DFT results

Task: estimate the rev-vdW-DF2 result for Mn3PtC (P-4m2, tetragonal).
Answer: D(E) averaged from about 0.4 eV below to about 0.4 eV above E_F 0.781 states/eV per atom and largest local magnetic moment (spin contribution) 2.399 Bohr magnetons

Q: What does DFT (r2SCAN) give for ordered Cd0.25Zn0.75Te0.75S0.25 (Amm2, orthorhombic)?
A: The average distance between Te and its 4 nearest neighbours is 2.669 angstrom.

Q: What does DFT (r2SCAN) give for RuAl (Cmme)?
A: The D(E) averaged from about 0.2 eV below to about 0.2 eV above E_F is 0.916 states/eV per atom.

Task: estimate the PBEsol+DMFT result for CoCu (P63/mmc, hexagonal).
Answer: maximum dynamically screened moment of a d shell in the paramagnetic state 0.947 Bohr magnetons, largest equal-time local magnetic moment of any d shell 1.627 Bohr magnetons and quasiparticle mass enhancement 2.681

Q: What does rev-vdW-DF2 give for TiPt2Se3Te3 (P3m1, trigonal)?
A: The D(E) averaged from about 0.2 eV below to about 0.2 eV above E_F is 0.324 states/eV per atom.

Measurements on Si3N4 (beta, P63/m) find a highest zone-centre phonon of 1045 cm⁻¹ (ceramic, 300 K, micro-Raman).
Q: What does DFT (PBEsol) give for γ-Si3N4 (remark: without LO-TO splitting)?
A: The ω_max(Γ) is 953 cm-1.

Q: What does DFT (r2SCAN) give for ordered Ga0.25Al0.75Sb0.25As0.75 (Pmm2, orthorhombic)?
A: The formation energy per atom is -0.49 eV per atom.

Q: What does DFT (PBEsol) give for KSr2InBr6 (R3, rhombohedral)?
A: The conduction-band effective mass is 0.91 m_0.

Q: What does DFT (PBEsol) give for In4BSb5 (Imm2, orthorhombic)?
A: The K_0 is 48 GPa.

Q: What does DFT (PBEsol) give for MgAg2GeSSe3 (Cm, monoclinic)?
A: The lowest ω_opt(Γ) (< 0 if imaginary) is 33.52 cm-1.

Q: What does BEEF-vdW give for Ta2NbN3 (Cm)?
A: The formation energy per atom is -1.08 eV per atom.

Task: estimate the DFT (PBEsol) result for CaGa3 (Pm-3m, cubic) (remark: without LO-TO splitting).
Answer: ω_max(Γ) 232 cm-1

Q: What does DFT (PBEsol) give for Ti3Cd2 (R-3m, rhombohedral)?
A: The D(E) averaged from about 0.2 eV below to about 0.2 eV above E_F is 1.150 states/eV per atom, the spin polarization near E_F is -1.18 % and the largest local magnetic moment (spin contribution) is 0.772 Bohr magnetons.

Task: estimate the mBEEF result for Sc3CoRuNi (I4/mmm, tetragonal) (remark: doubtful: a missing or small moment may come from starting with too little spin, or none).
Answer: volume per atom 15.8 Å3/atom

Task: estimate the DFT (r2SCAN) result for Cu4SnAs10 (R3m, rhombohedral) (on the lattice of Cu4SnP10).
Answer: average nearest-neighbour interatomic distance 2.301 angstrom and first-shell ⟨d⟩ at the As site 2.329 angstrom

Q: What does HISS give for Sc2Te (I4/mmm, tetragonal) (+1.5% biaxial strain in the (001) plane)?
A: The volume per atom is 22.8 Å3/atom.

Task: estimate the HISS result for LiNbO2 (P63/mmc, hexagonal) (-2% biaxial strain in the (10-10) plane).
Answer: calculated VBM–CBM gap 2.55 eV

Q: What does HSE03 give for CoAlSi (P21/m, monoclinic)?
A: The lowest ω_opt(Γ) (< 0 if imaginary) is 186.6 cm-1.

Task: estimate the MS2 result for AgCuGa2Se2Te2 (C2, monoclinic).
Answer: calculated VBM–CBM gap 0.43 eV

Task: estimate the r2SCAN+rVV10 result for NiGaP (F-43m).
Answer: formation energy per atom -0.33 eV per atom

Task: estimate the DFT (r2SCAN) result for TiTa3V2N6 (R32, rhombohedral).
Answer: volume per atom 9.8 Å3/atom

Task: estimate the SCAN+rVV10 result for TiRhAs (F-43m, cubic) (+1% uniaxial strain along [111]).
Answer: E_strained − E_unstrained 0.723 meV atom⁻¹ and uniaxial tensile stress (negative in compression) 1.784 GPa

Q: What does hybrid DFT (HSE06) give for ErFe2Si2 (I4/mmm) (remark: doubtful)?
A: The D(E) averaged from about 0.2 eV below to about 0.2 eV above E_F is 0.218 states/eV per atom.

Q: What does r2SCAN+rVV10+SOC give for SrGaAlS4 (P4/nbm, tetragonal)?
A: The calculated VBM–CBM gap is 3.08 eV.